tetragonal ordered SrHf0.5Ti0.5O3 (I4/m) by PBE+U (remark: doubtful) => electron effective mass 0.81 electron masses
orthorhombic Al2 I2 P2 Zn1 (Fmm2) by PBE+D3(BJ) => formation energy -0.40 eV per atom
monoclinic ordered Ga0.5Al0.5As (Cm) by PBE => calculated band gap 0.92 eV
M'-YTaO4, (010) face, 5.5 Å film by PBE => ionization energy 7.64 eV
tetragonal ordered Mg0.75Cd0.25Cu2 (P-4m2), neutral vacancy on the Mg sublattice (next to 12 Cu and 4 Mg), 24-atom cell by LDA => density of states within about 0.4 eV of the Fermi level 0.348 states/eV per atom
hexagonal Cl3 Cs1 Ni1 (P6_3/mmc), neutral vacancy on the Cl sublattice, 30-atom cell, from the pure elements by PET-OMat-S (machine-learned potential) => formation energy 1.98 eV
orthorhombic N3 Sc2 Y1 (Cmcm) by PBEsol (remark: doubtful: it includes the strain energy of another functional's geometry) => formation energy -2.02 eV per atom
orthorhombic Hf1 N3 Ti1 Zr1 (Imm2), (010) face, 4.5 Å film by SevenNet-0 (machine-learned potential) => surface energy 1.29 J/m²
α-cristobalite GeO2 (P41212), (001) surface, 5.5 Å film by PBE => surface energy 1.43 J/m²
Co1 Pt1, slab cut parallel to the (001) plane, about 9 Å thick ({311} on the underlying cubic axes) by PBEsol => lattice constant a 2.665 Å, lattice constant b 8.779 Å, mean distance to the nearest neighbour 2.529 Å, height between the outermost atoms 7.345 Å
AlN, neutral Al vacancy in a sheet, 32-atom cell by PBEsol => calculated widest gap near the Fermi level 1.879 eV, calculated gap between filled and empty levels 0.000 eV
WMoS2Te2 (P-6m2), neutral W-on-Te antisite, 24-atom cell by PBE (remark: doubtful) => net spin moment of the cell 0.225 μB, largest spin moment on one atom 0.052 μB
YSc2AlN4 (C2/m), (010) surface, 8.0 Å film by PBEsol => electron affinity 2.51 eV
ordered Ga0.5Al0.5N, slab cut parallel to the (100) plane, about 10 Å thick ({11-20} on the underlying hexagonal axes) by PBE+D3 => electron affinity 3.53 eV
LiZn, (111) film, about 14 Å thick, with Al for the outermost Zn by LDA (VWN) => density of states within about 0.2 eV of the Fermi level 0.341 states/eV per atom
rhombohedral Pb1 Se2 Sn1 Te1 (R3m), 2D form, 3 layers by rVV10 => cleavage energy 0.55 J/m²
RuNiSi4 (C2/m), (100) surface, 6.3 Å film by r2SCAN => work function 5.14 eV
α-cristobalite SiO2 (P4_12_12) by HSE06 => calculated smallest direct gap 7.397 eV; vs experiment: SiO2 (P42/mnm): optical gap = 8.75 eV (single crystal, 290 K, optical absorption threshold)
L10 NiPt, (110) face, 9.5 Å film by PBEsol => magnetic moment 0.57 μB per atom
hexagonal-diamond Ge, under +1.2% of biaxial strain in the (0001) plane by PBEsol => lattice constant a 4.054 Å, lattice constant c 6.579 Å; vs experiment: Ge (P63/mmc): a = 3.986, c = 6.577 Å (nanostructure, synchrotron X-ray diffraction)
hexagonal Mo1 S2 Se2 Ta1 (P-6m2), Te-for-Se substitution, 1 in 8 by PBE+D3(BJ) (remark: doubtful) => density of states within about 0.4 eV of the Fermi level 0.410 states/eV per atom
trigonal ordered AlP0.5As0.5 (P3m1), (11-20) face, 11.8 Å film by PBEsol => mean distance to the nearest neighbour 2.371 Å, distance between the film's outermost nuclei 10.48 Å, shortest distance between two atoms 2.308 Å
SnGeSbGaTe5 (P3m1) by rVV10 => energy of mixing from Ge2SbGaTe5 and Sn2SbGaTe5 in the P3m1 structure 2.745 meV/atom
rhombohedral Pb1 S2 Sn1 (R-3m), (10-10) face, 4.8 Å film by LDA (remark: doubtful: it includes the strain energy of another functional's geometry) => surface energy 0.40 J/m²
monoclinic ordered NaSbTe1.5Se0.5 (Pm) by LDA => volume 28.3 Å³ per atom
trigonal La1 Lu1 O6 Y2 (P3m1), (11-20) face, 3.7 Å film by HSE06@PBE => ionization energy 5.79 eV
rhombohedral ordered InGa0.5Al0.5O3 (R3), neutral vacancy on the Al sublattice, 40-atom cell by PBEsol => mean outward shift of the defect site's first shell of neighbours 0.217 Å, largest shift of a host atom 0.257 Å
monoclinic ordered Ge0.5SnSi1.5N4 (Pm) by r2SCAN => electron effective mass 0.34 electron masses
rhombohedral Bi (R-3m), (11-20) surface, 6.9 Å film by r2SCAN => calculated smallest direct gap 0.552 eV; vs experiment: bulk Bi (R-3m): smallest direct gap = 0.01 eV (semimetal, gap at L point, approximate)
Pt2Ni5 (R-3m) by PET-OMat-S (machine-learned potential) => elastic constant C44 82.41 GPa, Poisson's ratio (Hill average) 0.307
monoclinic ordered In0.5Al0.125Ga0.375S0.5Se0.5 (Pm) by PBE+D3(BJ) => mean distance from Ga to its 4 nearest neighbours 2.482 Å, mean distance from Al to its 4 nearest neighbours 2.437 Å
phenacite-type Ge3N4, (0001) face, 7.8 Å film by LDA => calculated smallest direct gap 0.596 eV